DFT results

AlCu2O4Sc in P-3m1, No. 164 by PBEsol (remark: doubtful) => hole eff. mass (directional harmonic avg.) 1.808 m_e
TaS2, sheet, +1.5% biaxial strain in its plane by PBEsol => density of states within about 0.2 eV of the Fermi energy 0.751 states/eV per atom, E(ε) − E(0) 6.947 meV/atom, average in-plane stress (tensile positive) 2.331 N/m
O3-sodium cobalt oxide, +3% uniaxial strain parallel to [1-100] by GW (G₀W₀@PBEsol) => calculated E_gap 1.5 eV
AlGa3O8Zn2 in R-3m, No. 166 by PBEsol => electron band mass 0.26 m_e
ZrGeO4 (zirconium germanate) in I-4m2, No. 119, at 6 GPa by PBEsol => lowest optical phonon frequency at Γ (imaginary shown as negative) 160.1 cm^-1, ε_∞ (isotropic average) 4.358, direction-averaged n(0) 2.087, n_e − n_o 0.019
Ga3AlSb4 in Pmm2, +1.5% uniaxial strain along [010], other dimensions held by PBEsol (remark: doubtful: the gap is so narrow that the bands may be inverted) => hole eff. mass (directional harmonic avg.) 0.050 m_e
IrCoNi2Si4 in Pm by PBEsol => atomic volume 12 Å^3/atom
body-centered cubic tantalum, +1.5% (001) biaxial strain, out-of-plane dimension fixed by RPBE => calculated E_gap 0.0 eV [measured: unstrained Ta (Im-3m): band gap = 0 eV (a metal, no gap)]
HfLi2Ta in Pmm2, No. 25 by SevenNet-l3i5 (machine-learned potential) => E_f 0.4 eV atom⁻¹
B2NP in R3m, No. 160 by LDA => shear modulus (VRH average) 196.1 GPa, modulus of elasticity (Hill average) 458.8 GPa, elastic stiffness c11 466.2 GPa, elastic stiffness c12 99.38 GPa, elastic stiffness c13 82.43 GPa, elastic stiffness c33 637.0 GPa
WCr3O8 in Pm, -1.5% biaxial strain in the (001) plane by PBE => atomic volume 11 Å^3/atom
Ge3Si5 in Cm, +3% uniaxial strain along [100], other dimensions held by LDA => E(ε) − E(0) 10.19 meV/atom, tension-positive uniaxial stress 5.168 GPa
MoHfP2 in P-3m1, +3.6% uniaxial strain along [11-20] by optB88-vdW => density of states within about 0.2 eV of the Fermi energy 0.484 states/eV per atom, E(ε) − E(0) 11.00 meV/atom, tension-positive uniaxial stress 5.744 GPa
La3O9Sc2Ti in Cmmm, No. 65 by WC => E_f -3.5 eV atom⁻¹
Pb4S4Se4Zn in R3m, No. 160 by RPBE => atomic volume 31 Å^3/atom
L12-ordered Au3Cu by PBEsol => lowest optical phonon frequency at Γ (imaginary shown as negative) 87.23 cm^-1
AlBN2, freestanding sheet by PBE+D3 => lowest optical phonon frequency at Γ (imaginary shown as negative) 190.9 cm^-1
CdMg2O6Zn3 in Cm, No. 8, +1% (001) biaxial strain by HSE06@PBE => calculated E_gap 2.5 eV
Ca3F8Pb in Cmmm, No. 65, -3% (001) biaxial strain by PBE => E(ε) − E(0) 10.94 meV/atom, direction-averaged in-plane stress σ_ip (positive for tension) -3.802 GPa
GaIn3Se4 in P3m1, No. 156, +0.5% uniaxial strain parallel to [0001] by LDA => atomic volume 27 Å^3/atom
Cr3Se4, sheet, +2% uniaxial strain along a shortest lattice vector, other dimensions held by PW91 => magnetization M 1.4 μB per atom
AlGaP2 in P-4m2, No. 115 by rSCAN (remark: without LO-TO splitting) => highest Γ-point phonon frequency 439 cm^-1
Ni2Si2Y in I4/mmm, No. 139, at 6 GPa by PBEsol => a-axis lattice constant 3.873 Å, length of lattice vector c 9.348 Å, density 6.215 g/cm3, mean nearest-neighbor separation 2.401 Å, min. Si–1NN distance 2.255 Å, maximum distance from Si to its first-shell neighbors 2.364 Å [measured: Ni2Si2Y (I4/mmm) at ambient pressure: a = 3.955, c = 9.568 Å (powder, X-ray diffraction)]
HgSeTe2Zn2 in P3m1, No. 156, -3.6% (0001) biaxial strain, out-of-plane dimension fixed by PBEsol => lowest optical phonon frequency at Γ (imaginary shown as negative) 14.10 cm^-1